Calculated properties

[harmonic phonons (r2SCAN+U, with PBEsol+U's Born charges)] rock-salt MnO (Fm-3m): lowest ω_opt(Γ) (r2SCAN+U, < 0 if imaginary) = 240 cm^-1, ω_max(Γ) (r2SCAN+U, no LO-TO splitting) = 286 cm^-1, lowest phonon frequency at cell-doubling wave vectors (r2SCAN+U, negative if imaginary) = 135 cm^-1, wavenumber of the largest imaginary mode at the r²SCAN+U level (written as negative, 0 if absent) = 0 cm^-1, phonon ω_max (r2SCAN+U) = 532 cm^-1, average vibrational frequency from r2SCAN with a Hubbard U correction = 267 cm^-1 [lab value: highest zone-centre phonon = 267 cm⁻¹ (295 K, infrared reflectivity)]
[r²SCAN] Cs4Hg3Cd3Te6S2 (C2, #5), no spin: volume = 37.6 A^3/atom
[r2SCANh] lanthanum bismuth technetium oxide LaBiTc2O10 (Pc, #7): ΔEf = -1.85 eV atom⁻¹
[Meep, on r2SCAN with the gap of HSE06] HfTiNb4O8N4 (P2_1, #4): metalens zone efficiency at 532 nm = 80 %
[r²SCAN] scandium iron carbide Sc3FeC4 (Immm, #71): volume = 11.2 A^3/atom [lab value: volume = 11.16 Å³/atom (293 K, diffraction)]
[HSE] magnesium nickel oxide Mg3NiO4 (Pm-3m, #221), temperature: 300 (remark: without scattering by spins): κL along the highest-κL direction (BTE, HSE06, 300 K) = 38.77 W/mK, Tr(κL)/3 of the isotope-pure crystal at room temperature from the phonon Boltzmann equation with HSE06 = 40.80 W/mK, HSE06 lattice thermal conductivity in the a direction at room temperature from the phonon BTE = 38.77 W/mK, lattice thermal conductivity along the b axis at room temperature from the Boltzmann transport equation with HSE06 = 38.77 W/mK, lattice thermal cond. κ_latt ∥ c (T = 300 K, HSE06, Boltzmann eq.) = 38.77 W/mK
[r2SCAN+rVV10] TaC (tantalum(IV) carbide) (P6_3/mmc, #194): width of the spectral range with hyperbolic behavior = 0.00 eV, chroma √(a*² + b*²) = 21, CIE 1976 lightness (L*) = 79, a* = -2, CIELAB b* = 20, minimum principal-axis plasma energy ħω_p,min = 3.88 eV
[r²SCAN] Zn2BeTe3 (Cc), (22-1) surface: surface energy γ = 0.48 J/m²
[r2SCAN+rVV10] ordered GeSe0.5S0.5 (P2_1/m, #11): net spin moment = 0.00 Bohr magnetons per atom
[r²SCAN] niobium iridium boride NbIr2B2 (C2/m, #12): G = 77 GPa, E-modulus = 208 GPa
[r2SCANh] Au4SiO8 (I41/a): ΔEf = -0.59 eV atom⁻¹
[r²SCAN] RbKNaAlH2F4 (P42/mmc), (001) surface: surface energy γ = 0.46 J/m²
[r2SCAN+rVV10 with the gap of HSE06, with independent particles] 2H-molybdenum(IV) selenide (P6_3/mmc, #194): Im(ñ) of the film at 365 nm = 2.20, index of refraction of the film at 365 nm = 3.51
[r²SCAN] palladium sulfide Pd3S2 (R32, #155), spin-orbit: if heavy: electrical resistivity of a square nanowire 8 nm wide at room temperature (r2SCAN, with any SOC correction) = 51.7 μΩ·cm
[HSE] Li3Pb2Lu3Te8 (R-3m): calculated band-gap energy = 1.77 eV
[HSE] ZnSnP2 (Pmc21): calculated direct band gap = 1.42 eV [lab value: ZnSnP2 (I-42d): band gap = 1.66 eV (298 K, direct)]